- cubic HgNi (Pm-3m), biaxial ε<sub>∥</sub> = -0.75%, (001) plane: PBEsol average volume per atom 14.7 Å³/atom; vs lab value: unstrained HgNi (P4/mmm): volume = 13.98 Å³/atom (diffraction)
- tetragonal LiSr<sub>2</sub>CuO<sub>4</sub> (P4/mmm): PBEsol+U average volume per atom 12.9 Å³/atom
- monoclinic Hf<sub>3</sub>TiO<sub>8</sub> (C2/m), biaxial ε<sub>∥</sub> = -1.6%, (001) plane: PBEsol average volume per atom 11.8 Å³/atom
- hexagonal BeS (P6<sub>3</sub>/mmc): rev-vdW-DF2 average volume per atom 12.3 Å³/atom